DFT results

formula & space group & theory & result & measured \\
\hline
ThOsBr & P4/nmm & r2SCAN+rVV10 & crystal density 11.04 g/cm3; crystal binding energy relative to isolated atoms 6.25 eV/atom; DOS at the Fermi level 0.526 per eV per atom & - \\
FeZn3N3 & Pm & DFT (r2SCAN) & ΔH_f -0.02 eV/atom & - \\
TlKCl4 & I-4 & r2SCAN+rVV10 & V/N 29.8 Å³ per atom & TlKCl4 (I41/a): volume = 30.33 Å³/atom (diffraction) \\
Os2SiB2 & I4/mmm & PBEsol, harmonic & softest optical mode frequency at q = 0 in GGA-PBEsol (negative if unstable) 151 cm⁻¹; GGA-PBEsol frequency of the top Gamma-point phonon excluding the LO shift 739 cm⁻¹; PBEsol-calculated frequency of the lowest-lying cell-doubling phonon (negative for an unstable mode) 96 cm⁻¹; largest imaginary phonon frequency from PBEsol (shown as negative, 0 if none) 0 cm⁻¹; PBEsol highest phonon frequency ω_max 762 cm⁻¹; average phonon frequency (PBEsol) 371 cm⁻¹ & - \\